Crystal & Symmetry & Case & Theory & Remark & Result & measured \\
\hline
delafossite AgInO₂ & R3̄m & Rh incorporated on the Ag sublattice (Rh_Ag), sublattice concentration 1/7 & WC & - & net spin magnetization integrated over the cell 2.074 μ_B; largest local spin magnetic moment μ_spin 1.504 μ_B & - \\
monoclinic AlNbO₄ & - & (110) surface, 10.7 Å thick film & r2SCAN meta-GGA & - & ionization potential (IP) 7.3 eV & - \\
MgLa2Zn & P4/mmm & Y substituting for La, 1 in 16 & HSE06 hybrid DFT & - & substitution energy E_sub 0.1 eV & - \\
hexagonal Al₃CoLa₃Si₂ & P6̄2m & (101̄0) surface, 12.2 Å thick film & DFT-LDA & doubtful: it includes the strain energy of another functional's geometry & surface energy per unit area 1.2 J m⁻² & - \\
rhombohedral Cu₂NiRh & R3̄m & - & PET-OMat-S (machine-learned potential) & without LO-TO splitting & highest optical phonon frequency at Γ 273 cm^-1 & - \\
tetragonal Fe₂InZr₂ & P4/mbm & Ta incorporated on the Zr sublattice (Ta_Zr), sublattice concentration 1/12 & r2SCAN meta-GGA & - & density of states within about 0.4 eV of the Fermi energy 0.704 states/eV per atom; spin polarisation in the vicinity of the Fermi level -8.58 %; net spin magnetization integrated over the cell 20.51 μ_B; largest local spin magnetic moment μ_spin 2.355 μ_B & - \\
TaMnFeSn & F-43m & (110) surface, 6.4 Å film & r²SCAN+rVV10 & - & largest local spin magnetic moment μ_spin 3.826 μ_B & - \\
beta-Cu₂O₇V₂ & - & - & AM05 & not the ground state; doubtful: the run may have ended in a false, metastable or unconverged electronic or spin state & largest local spin magnetic moment μ_spin 0.001 μ_B & Cu2O7V2 (Fdd2): ordered moment 0.93 μB (for Cu, neutron diffraction) \\
monoclinic Mo₄TaTi₂W₂ & C2/m & (001) surface, 6.7 Å thick film & r2SCAN meta-GGA & - & density of states within about 0.2 eV of the Fermi energy 1.040 states/eV per atom & - \\
MgCu2GeSe4 & I-42m & neutral Cu vacancy, 32-atom cell, from the pure elements & HSE06 hybrid DFT & doubtful: it includes the strain energy of another functional's geometry & formation enthalpy 1.3 eV & - \\
rhombohedral AlCMo₂ & R3m & - & HSE06 hybrid DFT & - & calculated energy gap 0.0 eV & - \\
rhombohedral GaLa₄Zn₃ & R3̄m & (112̄0) surface, 13.1 Å thick film & r2SCAN meta-GGA & doubtful: the cell's symmetry or starting geometry may have kept it from a lower structure & surface energy per unit area 0.8 J m⁻² & - \\
trigonal La₂Pd₆Zn & P3̄m1 & - & r2SCAN meta-GGA & - & cell parameter a 5.766 angstrom; unit-cell parameter c 5.912 angstrom & - \\
monoclinic Sc₇Y₃ & C2/m & (010) surface, 4.7 Å thick film & r2SCAN meta-GGA & - & mean NN distance 3.058 angstrom; film thickness (nucleus to nucleus) 2.850 angstrom; shortest interatomic distance 2.959 angstrom & - \\
orthorhombic CdCl₂SSn & Cmcm & sheet, 2 layers thick & HSE12s & - & calculated energy gap 3.5 eV & bulk CdCl2SSn (orthorhombic): band gap 2.87 eV \\
monoclinic Ag₂InSr₂ & C2/c & (010) surface, 9.1 Å thick film & HSE06 hybrid DFT & - & density of states within about 0.2 eV of the Fermi energy 0.510 states/eV per atom & - \\
cubic InRh₄Se₈ & F4̄3m & - & GGA-PBEsol & - & density of states within about 0.4 eV of the Fermi energy 0.540 states/eV per atom; isotropic shear modulus μ (Hill approximation) 11.35 GPa; VRH Young's modulus 32.06 GPa; single-crystal elastic constant C11 73.31 GPa; single-crystal elastic constant C12 54.91 GPa; single-crystal elastic constant C44 13.05 GPa & - \\
ScZrRh2 & Fm-3m & - & GGA-PBEsol & - & density of states within about 0.4 eV of the Fermi energy 0.759 states/eV per atom & - \\
W2AgCuAl8 & P312 & Zr substituting for W (next to 9 Al and 3 Cu), 1 in 6 & r²SCAN+SOC & - & density of states within about 0.4 eV of the Fermi energy 0.479 states/eV per atom & - \\
orthorhombic CuLa₂Sn₆ & Amm2 & (010) surface, 6.7 Å thick film & HSE06 hybrid DFT & doubtful & density of states within about 0.2 eV of the Fermi energy 0.352 states/eV per atom & - \\
Sr2PdNi3As4 & P-4m2 & - & r²SCAN+rVV10 & - & density of states within about 0.4 eV of the Fermi energy 0.573 states/eV per atom & - \\
fcc Pt & - & (311) surface, 7.1 Å thick film & HSE12s & doubtful: it includes the strain energy of another functional's geometry & surface energy per unit area 1.9 J m⁻² & Pt (Fm-3m): mean surface energy 2.28 J/m² (solid at melting point) \\
hexagonal Cl₂HLa & P6₃/mmc & neutral interstitial Li atom (Liᵢ), 32-atom host supercell & r²SCAN+D3(BJ) & - & calculated widest band gap in the vicinity of the Fermi level 4.783 eV; calculated E_LUMO − E_HOMO 0.000 eV & - \\
AgAu3Sb & C2/c & - & PET-OMat-S (machine-learned potential) & - & average volume per atom 19 Å³/atom & - \\